zinc-blende tantalum(IV) carbide
functional: PBEsol
DOS within ~0.2 eV of EF: 0.358 states/eV per atom
mean Fermi velocity ⟨vF⟩: 6.982 10⁵ m/s
modulus of rigidity (Hill average): 82.38 GPa
VRH Young's modulus: 221.5 GPa
elastic tensor component C11: 337.7 GPa
elastic tensor component C12: 187.4 GPa
measured: TaC (B1, Fm-3m): shear modulus = 220 GPa (300 K); TaC (Fm-3m): Young's modulus = 560 GPa

Nb1 S1 Se1, nanosheet, isotropic in-plane strain of -0.75%
functional: GFN1-xTB (tight binding)
softest optical mode frequency at q = 0 (negative if unstable): 140.7 cm⁻¹

orthorhombic ordered Sn0.5Ge0.5N in Ima2, No. 46, (001) biaxial strain, ε∥ = -2.25%, ε⊥ = 0
functional: vdW-DF-C09
me*: 0.24 m₀

hexagonal Nb3 Si3 Ti2 in P63/mcm, No. 193
functional: PET-OMAD-S (machine-learned potential)
average volume per atom: 15.4 Å³/atom

tetragonal sodium metaniobate in P4/mbm, No. 127, +1% equibiaxial strain in (100)
functional: PBEsol
cell parameter along the c axis: 3.993 Å
volumetric mass density: 4.527 g/cm^3
average nearest-neighbor distance: 2.091 Å
shortest Nb–X distance (X in the first shell): 1.976 Å
distance from Nb to its farthest first-shell neighbor: 1.996 Å
strain component in the direction normal to (100): -0.609 %
measured: unstrained NaNbO3 (lueshite, Pbcm): density = 4.575 g/cm³ (X-ray density); unstrained NaNbO3 (phase II, tetragonal, P4/mbm): a = 5.564, c = 3.943 Å (873 K)

rhombohedral LaAlO3 in R-3c, +0.75% uniaxial strain along [11-20]
functional: MACE-MPA-0 (machine-learned potential)
strain energy: 0.479 meV per atom
longitudinal stress in uniaxial tension (+) or compression (−): 1.808 GPa

hexagonal Fe2 Mn1 Pt1 in P-6m2, No. 187
functional: PBE
remark: doubtful
DOS within ~0.2 eV of EF: 1.195 states/eV per atom
mean Fermi velocity ⟨vF⟩: 2.750 10⁵ m/s
DOS spin polarization near EF: -13.45 %
largest single-site spin moment (m_max): 2.119 μ_B
Drude plasma energy ħω_p averaged over directions: 5.250 eV
free-carrier plasma energy in the ab plane: 5.838 eV

rhombohedral Na1 Se2 Yb1 in R-3m, No. 166
functional: PBE
cell parameter a: 4.079 Å
cell parameter along the c axis: 20.98 Å
volumetric mass density: 5.833 g/cm^3
average nearest-neighbor distance: 2.886 Å
measured: a = 4.054, c = 20.746 Å (phase I, rhombohedral, hexagonal axes, powder, synchrotron XRD)